Computed values

PBEsol run on HfPdIn2 in P4/mmm finished: resistivity at 300 K = 14.0 μΩ cm
HSE12 run on AgAu2BaGa in #119 finished: calculated band gap = 0.00 eV
PBEsol run on Co3Ge4La2Mn in #21 (remark: doubtful) finished: volume = 16.8 Å³/atom
r2SCAN run on Mg2Zn2STe2Se in Pm finished: electron effective mass = 0.19 m_e
SevenNet-l3i5 (machine-learned potential) run on GaIn3Sb2 in #164 finished: volume = 26.9 Å³/atom
HSE12s run on rhombohedral perovskite GaLaO3, +3.6% biaxial strain parallel to (0001) finished: calculated smallest direct gap = 5.051 eV [experiment: unstrained GaLaO3 (orthorhombic perovskite, Pnma): band gap 4.4 eV]
PET-OMAD-S (machine-learned potential) run on Cu2GeHgSe2Te2 in #42 finished: lowest optical phonon at the zone centre (negative if imaginary) = 29.55 cm⁻¹
optB88-vdW run on AuGa2LaZn in #119, constrained to the LaCuZnGa2 lattice finished: density of states within about 0.2 eV of the Fermi level = 0.359 states/eV per atom
HSE06 run on GaInSSe in #31 finished: calculated band gap = 1.92 eV
PET-OMAD-S (machine-learned potential) run on GeHf3Sn2 in #156, constrained to the Pb3GeSn2 lattice (remark: doubtful: a control may not isolate what it is meant to, or may not be quite as described) finished: lowest optical phonon at the zone centre (negative if imaginary) = 10.45 cm⁻¹
r2SCAN run on rock-salt CaO in Fm-3m, -1% biaxial strain in the (111) plane finished: volume = 13.7 Å³/atom [experiment: unstrained CaO (Fm-3m): volume 13.97 Å³/atom (293 K, diffraction)]
r2SCAN run on Cu3Rh in #47, constrained to the AuCu3 lattice finished: magnetic moment = 0.17 μB/atom
r2SCAN run on α-AgGaO2 in R-3m, at 2.5 GPa finished: volume = 11.8 Å³/atom [experiment: AgGaO2 (Pna21) at ambient pressure: volume 13.59 Å³/atom (293 K, diffraction)]
HSE06 run on GeMgO4Pb in #26 (remark: doubtful) finished: calculated band gap = 0.57 eV
PBEsol run on Rh2PdZn3 in P4/mmm finished: bulk modulus = 189 GPa
r2SCAN run on Rb4TlBr5 in I4 (remark: doubtful) finished: hole mass (harmonic mean over directions) = 1.225 m_e